Simulation summary

CsCl-type RbI in Pm-3m, -2% biaxial strain in the (001) plane by HSE06@PBE => computed smallest direct gap 4.791 eV [measured: unstrained RbI (rocksalt, Fm-3m): band gap 6.1 eV]
ZrSi2C3 in I-4m2, tetragonal by PET-OMat-S (machine-learned potential) (remark: without LO-TO splitting) => highest zone-center phonon frequency 784 cm⁻¹
WCu in P4/mmm, tetragonal, -1% biaxial strain in the (001) plane by GGA-PBE (remark: doubtful) => mean in-plane stress, positive in tension -3.071 GPa
In4S3Se3 in R32 by r²SCAN (remark: doubtful: the gap is so narrow that the bands may be inverted) => mean electron effective mass 0.05 electron masses
SrNbO3 in Imma by GGA-PBE (remark: doubtful: it includes the strain energy of another functional's geometry) => energy relative to the Pm-3m structure -7.92 meV/atom
RbLuS2 in R-3m, rhombohedral, on the lattice of CsLuS2 by GGA-PBE => hole mass (harmonic mean over directions) 0.529 m_e
Li4CuCoO4 in P2/m, monoclinic by MACE-MPA-0 (machine-learned potential) => lowest optical phonon at the zone centre (negative if imaginary) 103.3 cm⁻¹
Cs2SnI6 in Fm-3m by GGA-PBE => volume 48.5 Å³ per atom [measured: volume 43.67 Å³/atom (293 K, diffraction)]
ordered TiSi0.625Ge0.375 in C2/m, monoclinic, -3% biaxial strain in the (100) plane by RPBE (remark: doubtful: the average over energy may be far from the value at the Fermi level itself, and can even change the other way) => density of states within about 0.4 eV of the Fermi level 0.551 states/eV per atom
ordered In0.125Ga0.625Sc0.25N in P-42m, tetragonal, -2% uniaxial strain along [001] by GFN1-xTB (tight binding) => energy relative to the unstrained cell 1.315 meV/atom, uniaxial stress, positive in tension -1.730 GPa
ordered Sc0.5Al0.5N in R3m, rhombohedral by GGA-PBE => formation energy -1.39 eV per atom
ordered Sn0.5Ge0.5S0.5Se1.5 in P3m1, trigonal, -2.4% biaxial strain in the (0001) plane by r2SCAN+D3(BJ) => lattice constant a 3.581 Å, lattice constant c 12.43 Å, density 5.539 g/cm³, mean distance to the nearest neighbour 2.565 Å, shortest distance from Se to its first shell of neighbours 2.547 Å, longest distance from Se to its first shell of neighbours 2.644 Å
HfN in F-43m, cubic by r²SCAN (remark: doubtful) => mean Fermi velocity 7.944 10⁵ m/s
SrHfO3 in P4/mbm by MACE-MPA-0 (machine-learned potential) => energy relative to the Pm-3m structure -21.72 meV/atom
TaAsBr in P-3m1, trigonal, on the lattice of TaPBr by GGA-PBE => density of states within about 0.4 eV of the Fermi level 0.450 states/eV per atom
NbP in I41md, +2% biaxial strain in the (001) plane, other dimensions held by MS2 => energy relative to the unstrained cell 18.18 meV/atom, mean in-plane stress, positive in tension 9.141 GPa
ordered InSe0.75S0.25 in P3m1, trigonal by optB88-vdW => formation energy -0.59 eV per atom
HfFe6Ga6 in Immm, orthorhombic, +1.5% biaxial strain in the (001) plane by LAK => computed band gap 0.00 eV
Na2Al2SiGe in P4mm by PET-OMat-S (machine-learned potential) => shear modulus (Hill average) 22.25 GPa, Young's modulus (Hill average) 55.90 GPa, elastic constant C11 76.62 GPa, elastic constant C12 27.38 GPa, elastic constant C13 18.38 GPa, elastic constant C33 64.90 GPa
BaAl2TiO6 in R32 by r²SCAN => volume 10.7 Å³ per atom
CuZn6O7 in R3m, rhombohedral by rev-vdW-DF2 (remark: doubtful: it includes the strain energy of another functional's geometry) => formation energy -1.42 eV per atom
Nb3RuN4 in P3m1, trigonal, +1.5% biaxial strain in the (0001) plane by revPBE => computed band gap 0.00 eV
MnFe2 in C2/m, monoclinic by GGA-PBE => density of states within about 0.4 eV of the Fermi level 1.095 states/eV per atom, largest spin moment on one atom 1.461 μB
CuGaSn in I4mm, tetragonal by r2SCAN+D3(BJ) => density of states within about 0.2 eV of the Fermi level 0.368 states/eV per atom, mean Fermi velocity 12.17 10⁵ m/s